When Co0.5Mn0.5Fe2O4 (Fd-3m) is measured, the saturation moment per atom is 0.53 μB (nanostructure, 4.2 K, VSM to 12 T). We ran r2SCAN meta-GGA on MnCoFe4O8 (F-43m, #216) and found that its total magnetic moment per atom is 1.42 Bohr magnetons per atom.
We ran GGA-PBEsol on oP10-chromium tetraboride and found that its near-Fermi-level density of states (DOS, window half-width ≈ 0.4 eV) is 0.120 states/eV per atom.
In experiments on bulk PbS0.5Se0.5 (alloy, Fm-3m), the band gap is 0.33 eV (300 K). We ran DFT-LDA on Pb2SSe (110) (P4/mmm, #123) (film thickness 8.9 Å) and found that its computed band gap is 0.55 eV.
We ran HSE06@PBE on CdHgBe2S4 (11-20) (P3m1, #156) (film thickness 9.3 Å) and found that its computed band gap is 2.56 eV.
When ZrSnGeSiO8 (Pm) is calculated with SevenNet-0 (machine-learned potential), the bulk modulus is 212 GPa.
As measured, CdTe (P63mc) has a band gap of 1.47 eV (film, UV-Vis absorption). When wurtzite cadmium telluride (10-10) (P6_3mc, #186) (film thickness 11.8 Å) is calculated with HSE06@PBE, the computed direct band gap is 2.025 eV.
When SnSiGe2O8 (Pmmm, #47) is calculated with MACE-MPA-0 (machine-learned potential), the isotropic shear modulus μ (Hill approximation) is 119.5 GPa, the aggregate Young's modulus Y (VRH) is 300.6 GPa, the highest Γ-point phonon frequency of the simulation cell is 853.2 1/cm and the energy of mixing ΔE_mix (reference states: SnSi3O8 and SnGe3O8, both in space group Pmmm) is 31.19 meV atom⁻¹.
When HfTi3N2 (010) (Amm2, #38) (film thickness 13.9 Å) is calculated with GGA-PBE, the work function is 3.33 eV.
When the (110) face of dreyerite (bismuth vanadate) (film thickness 5.2 Å) is calculated with SevenNet-0 (machine-learned potential), the surface energy per unit area is 0.40 J/m^2.
When a Ta_Nb center (site 1 of 2) in Nb2WMoS8 (P3m1, #156) (with 25% tantalum) is calculated with PBE+D3(BJ), the unit cell dimension a is 3.224 angstrom, the lattice parameter c is 23.95 angstrom, the ⟨d⟩ from the doped site to its 6 NNs is 2.451 angstrom and the per-atom volume change ΔV/V_0 is 0.057 %.
When an In_Cd center in alpha-cadmium sulfate (1/4 substitution) is calculated with PBE+D3 (remark: doubtful: it includes the strain energy of another functional's geometry), the energy of substitution is 0.66 eV.
When InGaPAs (010) (Cm, #8) (film thickness 4.1 Å) is calculated with GGA-PBEsol, the electron affinity (EA) is 3.68 eV.
We ran SevenNet-l3i5 (machine-learned potential) on In2Ga4PSb3As2 (Pm, #6) and found that its isotropic shear modulus μ (Hill approximation) is 21.83 GPa, its aggregate Young's modulus Y (VRH) is 56.53 GPa, its highest Γ-point phonon frequency of the simulation cell is 310.9 1/cm, its energy of mixing ΔE_mix (reference states: In2Ga4PAs5 and In2Ga4PSb5, both in space group Pm) is 12.81 meV atom⁻¹, its Poisson's ratio ν_H in the Hill approximation is 0.295 and its empirical Vickers hardness estimate is 3.296 GPa.
When Mo (Im-3m) is measured, the volume is 15.58 Å³/atom (diffraction). When bcc molybdenum is calculated with DFT-LDA, the atomic volume is 15.1 Å³/atom.
We ran GGA-PBE on SnSiGe2 (11-20) (P3m1, #156) (4.2 Å film with H-terminated surfaces) and found that its electron affinity (EA) is 3.00 eV.
Measurements on TiO2 (rutile, P42/mnm) find an electron affinity of 4 eV. We ran GGA-PBE on the (100) surface of rutile TiO2 (P42/mnm) (9.2 Å film) and found that its electron affinity (EA) is 5.25 eV.
When Pb7S6Se (100) (C2/m, #12) (film thickness 8.6 Å) is calculated with r2SCAN+rVV10, the electron affinity (EA) is 3.92 eV.
Experiment gives SiO2 (P3221) a volume of 12.57 Å³/atom (diffraction). We ran GGA-PBE on silica (SiO2) (I-4, #82) and found that its atomic volume is 16.5 Å³/atom.
We ran GGA-PBE on CdZnSe2 (010) (Cm, #8) (film thickness 8.3 Å) and found that its E_vac − E_VBM is 5.76 eV.
When bulk Si (crystalline, Fd-3m) is measured, the band gap is 1.1 eV. We ran HSE06 hybrid DFT on c-silicon (110) (3.8 Å film with H-terminated surfaces) and found that its computed band gap is 2.88 eV.
As measured, TiN (Fm-3m) has a volume of 9.51 Å³/atom (diffraction). When rock-salt TiN (Fm-3m) is calculated with GGA-PBE, the atomic volume is 9.6 Å³/atom.
When an I_Te center (site 2 of 6) in a sheet of BiSb3Te6 (1/12 substitution) is calculated with PET-OMat-S (machine-learned potential), the energy of substitution is -0.09 eV.
When a neutral H_i center in hcp aluminum (36-site supercell) is calculated with GGA-PBEsol, the max. displacement of host atoms is 0.050 angstrom.
When NiGe (Pnma) is measured, the volume is 13.40 Å³/atom (diffraction). When orthorhombic nickel germanide (Pnma, #62) is calculated with GGA-PBEsol, the atomic volume is 13.1 Å³/atom.
When the (001) surface of CdO (Fm-3m) (14.1 Å film) is calculated with r2SCAN+D3(BJ), the E_vac − E_VBM is 5.01 eV.
We ran GGA-PBEsol on a neutral Ti_Hf center in Ti2HfCN2 (I4/mmm, #139) (30-site supercell) and found that its near-Fermi-level density of states (DOS, window half-width ≈ 0.4 eV) is 0.340 states/eV per atom.
We ran vdW-DF-cx on InGaAl2O6 (Pm, #6) (remark: doubtful: it includes the strain energy of another functional's geometry) and found that its ΔE_f is -2.39 eV per atom.
When the (10-11) surface of PtTe (R-3m) (6.8 Å film) is calculated with GGA-PBEsol, the surface energy per unit area is 0.68 J/m^2.
We ran vdW-DF-cx on Sb substituting for Te (site 2 of 3) in Ga4Te3Se (P3m1) (1 in 12) (remark: doubtful) and found that its total spin moment per cell is 0.453 Bohr magnetons and its maximum site-projected spin moment is 0.056 Bohr magnetons.
In experiments on LiNbO3 (R3c), the volume is 10.62 Å³/atom (300 K, diffraction). When ferroelectric LiNbO3 (R3c) is calculated with SevenNet-0+D3(BJ) (machine-learned potential), the atomic volume is 10.8 Å³/atom.
We ran GGA-PBEsol on an I_S center in Hg4SeS3 (P-43m, #215) (1/12 substitution) and found that its unit cell dimension a is 6.016 angstrom, its ⟨d⟩ from the doped site to its 4 NNs is 3.037 angstrom and its per-atom volume change ΔV/V_0 is 3.197 %.
When bulk Tc (phase not stated) is measured, the band gap is 0 eV (metallic, no gap). When the (001) face of technetium (Tc) (Fm-3m, #225) (film thickness 9.7 Å) is calculated with GGA-PBE, the computed band gap is 0.00 eV.